Calculated properties

Q: What does SevenNet-l3i5 (machine-learned potential) give for ordered Ga0.5Al0.5Bi (P3m1, No. 156) (remark: without LO-TO splitting)?
A: The highest Γ-point phonon frequency is 202 cm⁻¹.

Task: estimate the PBE result for the (110) surface of rock-salt BaS (Fm-3m) (17.8 Å film) (remark: doubtful: it includes the strain energy of another functional's geometry).
Answer: E_surf 0.68 J m-2

Q: What does PBEsol give for the (010) surface of HfZrMo2C4 (C2/m, No. 12) (6.3-Å-thick slab)?
A: The electronic density of states near the Fermi level (within about 0.2 eV) is 0.530 states/eV per atom.

Task: estimate the r2SCAN result for the (100) surface of InAgTe2 (P-42_1m, No. 113) (14.7-Å-thick slab) (remark: doubtful: it includes the strain energy of another functional's geometry).
Answer: E_surf 0.00 J m-2

Measurements on FeSe (P4/nmm) find a work function of 5.05 eV (on the (001) face, by laser photoemission, on a cleaved crystal).
Q: What does LDA give for a nanosheet of ferrous selenide (P4/nmm, No. 129) (4 ML) (remark: doubtful)?
A: The workfunction is 4.60 eV.

Task: estimate the r2SCAN result for a neutral antimony-on-aluminum antisite (Sb_{Al}) in InAl2Sb3 (I-4m2, No. 119) (supercell size: 30 atoms, reference: pure elements) (remark: doubtful).
Answer: formation enthalpy 1.79 eV

Task: estimate the PBEsol result for Cr2MnO4 (Fd-3m, No. 227) (remark: not the ground state).
Answer: max. atomic spin moment m_s 4.252 μB

Q: What does PBE give for the (110) surface of ordered Sc0.5Al0.5N (P4/mmm, No. 123) (8.6-Å-thick slab)?
A: The valence band maximum below the vacuum level is 3.67 eV.